Calculated properties

Formula, Space group, Method, Remark, Result, experiment
thallium silver hydride (Tl₃AgH₄), Imm2, r2SCAN, -, onset of strong absorption (10 per μm) 1.722 eV; reflectance at 589 nm 47.47 %; refractive index at 589 nm 4.629; extinction coefficient at 589 nm 1.887; refractive index at 193 nm 1.160; extinction coefficient at 193 nm 1.712, -
Cd₄S₃Se, Cm, PBEsol, -, onset of strong absorption (10 per μm) 2.521 eV; reflectance at 589 nm 22.47 %; refractive index at 589 nm 2.759; extinction coefficient at 589 nm 0.324; refractive index at 193 nm 2.014; extinction coefficient at 193 nm 1.622, "CdSe0.25S0.75 (alloy, P63mc): refractive index = 2.32 (film, transmission)"
hafnium titanium tin sulfide (HfTiSnS₆), Cm, rev-vdW-DF2, -, onset of strong absorption (10 per μm) 1.306 eV; reflectance at 589 nm 38.41 %; refractive index at 589 nm 3.316; extinction coefficient at 589 nm 1.705; refractive index at 193 nm 2.038; extinction coefficient at 193 nm 2.088, -
Mo₃SiGe₅, C2, r2SCAN, -, onset of strong absorption (10 per μm) 0.933 eV; reflectance at 589 nm 53.59 %; refractive index at 589 nm 5.041; extinction coefficient at 589 nm 2.637; refractive index at 193 nm 2.195; extinction coefficient at 193 nm 3.587, -
Ir₄As₄TeSe₃, R3, HSE06, -, onset of strong absorption (10 per μm) 2.698 eV; reflectance at 589 nm 36.68 %; refractive index at 589 nm 4.072; extinction coefficient at 589 nm 0.000; refractive index at 193 nm 2.201; extinction coefficient at 193 nm 2.653, -
delafossite AlAgO₂, R3̄m, PBEsol, -, onset of strong absorption (10 per μm) 2.852 eV; reflectance at 589 nm 21.67 %; refractive index at 589 nm 2.742; extinction coefficient at 589 nm 0.000; refractive index at 193 nm 0.910; extinction coefficient at 193 nm 0.859, -
LaYSc2O8, Cm, HSE06, -, onset of strong absorption (10 per μm) 5.687 eV; reflectance at 589 nm 11.35 %; refractive index at 589 nm 2.016; extinction coefficient at 589 nm 0.000; refractive index at 193 nm 2.602; extinction coefficient at 193 nm 0.464, -
CsRbCa2As2, P4mm, r2SCAN-L, -, onset of strong absorption (10 per μm) 2.367 eV; reflectance at 589 nm 26.77 %; refractive index at 589 nm 3.131; extinction coefficient at 589 nm 0.188; refractive index at 193 nm 0.998; extinction coefficient at 193 nm 1.194, -
Hf3GeO8, P2, HSE06, -, onset of strong absorption (10 per μm) 6.327 eV; reflectance at 589 nm 11.34 %; refractive index at 589 nm 2.016; extinction coefficient at 589 nm 0.000; refractive index at 193 nm 2.555; extinction coefficient at 193 nm 0.176, -
BaGeN₂, I4̄2d, TASK, -, onset of strong absorption (10 per μm) 4.411 eV; reflectance at 589 nm 15.65 %; refractive index at 589 nm 2.309; extinction coefficient at 589 nm 0.000; refractive index at 193 nm 2.530; extinction coefficient at 193 nm 1.202, -
SnSi₃S₄Te₄, P1, r2SCAN+D3(BJ), -, onset of strong absorption (10 per μm) 2.510 eV; reflectance at 589 nm 25.22 %; refractive index at 589 nm 2.966; extinction coefficient at 589 nm 0.369; refractive index at 193 nm 2.099; extinction coefficient at 193 nm 1.826, -
Si₂Sb₂Te₃S₃, P1, r2SCAN+D3(BJ), -, onset of strong absorption (10 per μm) 1.692 eV; reflectance at 589 nm 43.89 %; refractive index at 589 nm 4.463; refractive index at 193 nm 1.645; extinction coefficient at 193 nm 1.876, -
magnesium silver gallium selenide (Mg₂AgGaSe₄), I4̄2m, TASK, -, onset of strong absorption (10 per μm) 3.642 eV; reflectance at 589 nm 14.56 %; refractive index at 589 nm 2.234; extinction coefficient at 589 nm 0.000; refractive index at 193 nm 2.369; extinction coefficient at 193 nm 0.823, -
Ga₃Al₅Ge₄O₂₀, P1, r2SCAN, doubtful, onset of strong absorption (10 per μm) 5.659 eV, -
ST12 Si, -, r2SCAN, -, onset of strong absorption (10 per μm) 2.072 eV; reflectance at 589 nm 53.34 %; refractive index at 589 nm 6.363; extinction coefficient at 589 nm 0.572; refractive index at 193 nm 0.921; extinction coefficient at 193 nm 2.787, Si (Fd-3m): refractive index = 3.5 (mid-infrared)
silver scandium aluminum oxide (Ag₃ScAl₂O₆), C2/m, BEEF-vdW, -, onset of strong absorption (10 per μm) 3.107 eV; reflectance at 589 nm 20.21 %; refractive index at 589 nm 2.633; extinction coefficient at 589 nm 0.004; refractive index at 193 nm 1.364; extinction coefficient at 193 nm 0.766, -